DFT results

PET-OMat-S (machine-learned potential) run on WHfSe5 (I4mm, tetragonal), 1 GPa finished: cell volume per atom = 39.8 A^3/atom
GGA-PBE run on cubic FeBaO3 finished: cell volume per atom = 12.5 A^3/atom [experiment: FeBaO3 (R3m): volume = 13.08 Å³/atom (293 K, diffraction)]
PET-OMat-S (machine-learned potential) run on VCrO4 (Pmn21, orthorhombic) finished: cell volume per atom = 11.1 A^3/atom [experiment: VCrO4 (Cmcm): volume = 11.38 Å³/atom (diffraction)]
GGA-PBE run on As3SbSeTe5 (Cm, monoclinic) finished: D_calc = 5.877 g/cc, mean nearest-neighbor separation = 2.832 Å, a = 20.66 Å, unit-cell parameter b = 4.110 Å, unit cell dimension c = 7.120 Å, conventional-cell β = 96.13 deg
LAK run on HfV2WN2 (P4mm) (remark: doubtful: it includes the strain energy of another functional's geometry) finished: enthalpy of formation = -0.74 eV/atom
AM05 run on Fe4C (P-43m, cubic), lattice parameters set to Fe4N values finished: density of states within about 0.2 eV of the Fermi energy = 1.009 states/eV per atom, near-EF spin polarization = -62.67 %, maximum local spin moment = 2.105 μ_B
HSE run on ScInO3 (R32), +2% biaxial strain in the (0001) plane finished: calculated band gap = 4.24 eV
GGA-PBE run on BiInCo3Ag (P-6m2, hexagonal) (remark: doubtful) finished: density of states within about 0.2 eV of the Fermi energy = 1.156 states/eV per atom
PET-OMAD-S (machine-learned potential) run on HgLa2 (P63/mmc, hexagonal) (remark: doubtful: it relaxed to a cell whose proportions differ from the given one's by over 8%) finished: second-order elastic constant C44 = 1.40 GPa, Hill-averaged Poisson ratio = 0.449
r²SCAN run on R-Nb2O5 (remark: doubtful: the result may owe much to the strain of another method's geometry) finished: calculated smallest direct gap = 3.432 eV [experiment: Nb2O5 (orthorhombic, Pbam): band gap = 3.5 eV]
PET-OMat-S+D3(BJ) (machine-learned potential) run on MnCa3O4 (C2/m, monoclinic) finished: cell volume per atom = 13.1 A^3/atom
GGA-PBEsol run on B2Al3N5 (R3m, rhombohedral) finished: D_calc = 3.306 g/cc, mean nearest-neighbor separation = 1.689 Å, a = 2.903 Å, unit cell dimension c = 35.62 Å, mean B-site bond distance (CN = 4) = 1.697 Å
MACE-MPA-0 (machine-learned potential) run on Ti2NiCoO6 (R3, rhombohedral), [1-100]–[11-20] shear strain: +6.75% finished: energy relative to the unstrained structure = 11.68 meV atom⁻¹, shearing stress (τ) = 5.314 GPa
GGA-PBEsol run on GeCS4 (I-4), on the lattice of GeSiS4 (remark: without LO-TO splitting) finished: ω_max(Γ) = 646 cm^-1
HSE06@PBE run on LiNbO3 (Pna21), +1.2% biaxial strain in the (001) plane finished: calculated band gap = 5.01 eV [experiment: unstrained LiNbO3 (R3c): band gap = 4.0 eV (approximate value)]
optB86b-vdW run on SnS, nanosheet, lattice parameters set to SnSe values finished: EA = 3.51 eV
r²SCAN+D3(BJ) run on InTeI (P21/c, monoclinic), lattice parameters set to AuTeI values finished: hole effective mass (harmonic mean over directions) = 0.532 m0
GFN1-xTB (tight binding) run on ordered Ge0.375Si0.625 (P3m1, trigonal), [1-100]–[11-20] shear strain: +5.4% finished: calculated band gap = 0.00 eV
GGA-PBEsol run on CdP2 (I4122, tetragonal), [110]–[001] shear strain: +3% finished: hole effective mass (harmonic mean over directions) = 0.665 m0, energy relative to the unstrained structure = 2.565 meV atom⁻¹, shearing stress (τ) = 1.257 GPa
RPBE run on B2 GaNi (Pm-3m, cubic) finished: density of states within about 0.2 eV of the Fermi energy = 0.467 states/eV per atom, ⟨vF⟩ = 6.613 10⁵ m/s
HSE06@PBE run on Sn2Pt2S7Se (P3m1), -1.5% biaxial strain in the (0001) plane (remark: doubtful: the step to a band edge, which was taken from another method's bands, may not hold here) finished: calculated smallest direct gap = 2.057 eV
GGA-PBEsol run on YCaNa3Se4 (P-43m, cubic) finished: hole effective mass (harmonic mean over directions) = 1.129 m0, Voigt–Reuss–Hill shear modulus = 9.34 GPa, E_VRH = 25.77 GPa, second-order elastic constant C11 = 48.78 GPa, second-order elastic constant C12 = 29.27 GPa
GGA-PBE run on MnDySi (Pnma, orthorhombic) finished: cell volume per atom = 17.7 A^3/atom
GGA-PBEsol run on CrTiHfN3 (Imm2) finished: total magnetic moment per atom = 0.34 Bohr magnetons per atom